Simulation summary

Crystal	Space group	Case	measured	Functional	Remark	Result
ordered Mg0.75Cd0.25O	Pm-3m	-1% biaxial strain parallel to (111)	-	HSE06	-	calculated lowest direct band-gap energy E_dir 4.578 eV
PtCo3GeSi3	R3	at 7.5 GPa	-	PBE	-	density of states within about 0.2 eV of the Fermi energy 0.435 states/eV per atom
TiNbAl2	Cmmm	-	-	MACE-MPA-0 (machine-learned potential)	without LO-TO splitting	maximum zone-center phonon frequency (no LO-TO splitting) 286 1/cm
In8Te3Se2S3	P4mm	-	-	PBE	-	V/N 25.4 Å³/atom
TiVWGe6	P2	-	-	MACE-MPA-0 (machine-learned potential)	-	Voigt–Reuss–Hill shear modulus 103.9 GPa; E_VRH 255.4 GPa
TiTaRuCo5	Pmm2	-	-	PBEsol	-	a 3.604 Å; cell parameter along the b axis 3.614 Å; unit-cell parameter c 7.213 Å; crystal density 11.04 g/cm^3; ⟨dNN⟩ 2.516 Å
TaMoPt4Si6	Pm	-	-	r2SCAN	-	density of states within about 0.4 eV of the Fermi energy 0.210 states/eV per atom
Sc3NiC4	Immm	-	-	PBEsol	-	V/N 10.9 Å³/atom
tetra-auricupride (AuCu)	-	-0.5% biaxial strain parallel to (001)	unstrained AuCu (P4/mmm): volume 14.39 Å³/atom (diffraction)	r2SCAN	-	V/N 14.5 Å³/atom
RbNb2O5	Cmmm	-0.75% biaxial strain parallel to (001)	-	r2SCAN	-	a 4.115 Å; cell parameter along the b axis 12.43 Å; unit-cell parameter c 3.939 Å; crystal density 5.792 g/cm^3; ⟨dNN⟩ 2.104 Å; shortest Nb–X distance (X in the first shell) 1.969 Å
Cd2ZnN2	I4/mmm	-	-	PBEsol	without LO-TO splitting	maximum zone-center phonon frequency (no LO-TO splitting) 651 1/cm
LaIrSi3	I4mm	-0.75% biaxial strain parallel to (110)	-	AM05	-	density of states within about 0.2 eV of the Fermi energy 0.323 states/eV per atom; E_strain 1.608 meV per atom; average in-plane stress (σxx + σyy)/2 (tensile > 0) -1.892 GPa
GeSi2N4	Pm	at 1.5 GPa	-	HSE06@PBE	-	calculated E_gap 5.31 eV
ordered Sn0.5Si0.5O2	C222_1	-	-	MACE-MPA-0 (machine-learned potential)	-	Voigt–Reuss–Hill shear modulus 19.84 GPa; E_VRH 44.30 GPa; highest Γ-point phonon frequency of the simulation cell 990.0 1/cm
Ni3AuCu2Sn2	Pm	+2.4% biaxial strain parallel to (001)	-	PET-OMat-S (machine-learned potential)	-	V/N 14.7 Å³/atom
Co5Mo3	R32	-	-	PET-OMat-S (machine-learned potential)	-	min. optical phonon freq. at Γ (imag. as negative) 98.72 1/cm
Fe3Si	Fm-3m	-	ordered moment 1.35 μB (DO3 ordered, for Fe, polarized neutron diffraction)	LDA (VWN)	-	density of states within about 0.2 eV of the Fermi energy 0.985 states/eV per atom; mean Fermi velocity ⟨vF⟩ 1.787 10⁵ m/s; spin polarisation near the Fermi level 25.25 %; largest single-site spin moment (m_max) 2.405 μ_B
BaZrO2Se	P4/mmm	-	-	PBE	-	Voigt–Reuss–Hill shear modulus 59.42 GPa; E_VRH 148.3 GPa; single-crystal elastic constant C11 223.0 GPa; single-crystal elastic constant C12 107.2 GPa; single-crystal elastic constant C13 27.64 GPa
WCrCN	I-4m2	-	-	PBEsol	-	total magnetic moment per atom 0.47 Bohr magnetons per atom
YScIn2N4	P2/m	+1% uniaxial strain along [100]	-	PBEsol	-	a 5.646 Å; cell parameter along the b axis 3.318 Å; unit-cell parameter c 5.764 Å; crystal density 6.889 g/cm^3; ⟨dNN⟩ 2.304 Å; shortest Y–X distance (X in the first shell) 2.336 Å
Zr4PtZn	C2/m	ε_[100] = +1%, uniaxial	-	PBEsol	-	d_max from Zr to its first coordination shell 3.762 Å; ⟨ε⊥⟩ -0.378 %
BeO	Fm-3m	-	-	PBE	-	E − E(P42/mnm) 468.8 meV per atom
In2NBr	R3m	at 1 GPa	-	PBEsol	doubtful	hole effective mass mh* harmonically averaged over directions 0.984 m_0
GaAlB2N4	P-6m2	-	-	rev-vdW-DF2	-	conduction-band effective mass 0.77 m_0